Calculated properties

1. cubic diamond (C): optB86b-vdW K0 436 GPa [measured: bulk modulus = 441.8 GPa (diamond, single crystal, ultrasonic measurement)]
2. α-GaN, +2% uniaxial deformation along [11̄00], cell otherwise fixed: PET-MAD-S 1.6 (machine-learned potential) strain energy 4.806 meV per atom, uniaxial stress (tension positive) 6.701 GPa
3. MgZnAl₄O₈ (#216): mBJ calculated direct gap Eg,dir 6.050 eV
4. B2 TiZn (Pm-3m), started as CsCl type: MACE-MPA-0 (machine-learned potential) K0 107 GPa
5. WMo₂Re₂S₁₀, 2D form: DFT-PBE electron affinity 4.36 eV
6. Cu₂GaAlTe₄ (#82), uniaxial strain ε = +2.4% along [100]: PBE+D3(BJ) harmonic average of the effective mass of holes over crystal directions 0.115 m_e
7. Fe2CoPt (Pmm2), +1.6% biaxial strain in the (001) plane: DFT-PBE DOS near EF (about ±0.4 eV) 0.696 states/eV per atom, spin polarisation near the Fermi level -55.28 %, maximum spin magnetic moment on a single atom 2.898 μB
8. Sr₂ZrTiO₆ (#124): DFT-PBE density 5.174 g/cm^3, average nearest-neighbor distance 2.127 angstrom, cell length a 5.664 angstrom, lattice parameter c 8.209 angstrom
9. ordered MnS₀.₈Se₀.₂ (#160), in the unit cell of Cd₅S₄Se: DFT-PBEsol average nearest-neighbor distance 2.529 angstrom, mean distance between the manganese site and the 4 closest atoms 2.550 angstrom
10. GeSb2Se2Te2 (I-4m2): AM05 (remark: doubtful: it includes the strain energy of another functional's geometry) ΔEf -0.05 eV/atom
11. Ag₂CrO₄ (#63), in the unit cell of Na₂CrO₄: DFT-r2SCAN calculated direct gap Eg,dir 1.176 eV
12. RuMo₂Al (#225): DFT-PBEsol V/N 14.7 Å^3/atom
13. GeTi₂O₆ (#21): LAK calculated VBM–CBM gap 4.23 eV
14. NaBiTi2O6 (R3): HSEsol calculated VBM–CBM gap 3.86 eV [measured: Bi0.5Na0.5TiO3 (rhombohedral perovskite, R3c): band gap = 3.3 eV]
15. BeAu (Pm-3m): DFT-r2SCAN V/N 12.8 Å^3/atom [measured: BeAu (P213): volume = 12.71 Å³/atom (diffraction)]
16. Ba2HfS4 (I4/mmm), -1.5% biaxial strain in the (100) plane: DFT-PBE (remark: doubtful) minimum distance from Ba to its nearest neighbors 3.025 angstrom
17. face-centered cubic Pt: DFT-PBE K0 251 GPa [measured: bulk modulus = 278 GPa (compressibility)]
18. PdGe (P63/mmc): DFT (LDA) density 9.200 g/cm^3, average nearest-neighbor distance 2.537 angstrom, cell length a 3.726 angstrom, lattice parameter c 5.376 angstrom, mean distance between the palladium site and the 6 closest atoms 2.537 angstrom
19. HfNi3Si3Ge (Pm): DFT-PBE ΔEf -0.41 eV/atom
20. Mg₄Zr₂SiGeN₈ (#1): DFT-PBEsol density 4.027 g/cm^3, average nearest-neighbor distance 1.928 angstrom, cell length a 5.559 angstrom, cell parameter along the b axis 5.648 angstrom, lattice parameter c 6.752 angstrom, mean distance between the zirconium site and the 4 closest atoms 2.046 angstrom
21. Rh₅B₄ (#194), -1.5% uniaxial deformation along [112̄0], cell otherwise fixed: DFT-r2SCAN calculated VBM–CBM gap 0.00 eV
22. NaTl-type LiAl: DFT-PBE (remark: without LO-TO splitting) maximum zone-center phonon frequency (no LO-TO splitting) 380 cm⁻¹
23. Cd₂Zn₃Se₄Te (#44), -1.5% isotropic strain within the (001) plane: HSEsol calculated direct gap Eg,dir 1.236 eV
24. BaSrLaRuO₆ (#146), -3% isotropic strain within the (0001) plane: DFT-PBE cell length a 5.924 angstrom, lattice parameter c 15.40 angstrom, density 5.970 g/cm^3, average nearest-neighbor distance 2.140 angstrom, minimum distance from Ba to its nearest neighbors 2.684 angstrom, d_max from Ba to its first coordination shell 3.150 angstrom
25. HfSnO₄ (#18): PBEsol+U (remark: doubtful: the cells may differ in a second way, such as a distortion that only some of them made, so their differences needn't come from the stated change) calculated direct gap Eg,dir 2.910 eV
26. RbO₃Br (#160): DFT-PBE (remark: without LO-TO splitting) maximum zone-center phonon frequency (no LO-TO splitting) 759 cm⁻¹
27. ordered Mg₀.₇₅Zn₀.₂₅O (#166), -2.25% isotropic strain within the (101̄0) plane: DFT-PBEsol cell length a 3.005 angstrom, lattice parameter c 28.58 angstrom, density 4.591 g/cm^3, average nearest-neighbor distance 2.071 angstrom, minimum distance from Zn to its nearest neighbors 2.094 angstrom, d_max from Zn to its first coordination shell 2.153 angstrom
28. Hf₂TiS₆, 2D form, in the unit cell of Hf₂ZrS₆: DFT-PBEsol CBM effective mass 0.52 m_e
29. Nb (Im-3m): DFT (LDA) K0 196 GPa [measured: bulk modulus = 171 GPa (isothermal, diamond anvil cell XRD)]
30. BiSn (#225), uniaxial strain ε = +2% along [110]: PBE+D3(BJ) calculated VBM–CBM gap 0.00 eV
31. CdSnO₂ (#99): PBE+D3(BJ) V/N 17.1 Å^3/atom
32. Pb6SSe3Te2 (Pm), -3% uniaxial strain along [001]: PET-OMat-S (machine-learned potential) strain energy 3.048 meV per atom, uniaxial stress (tension positive) -0.990 GPa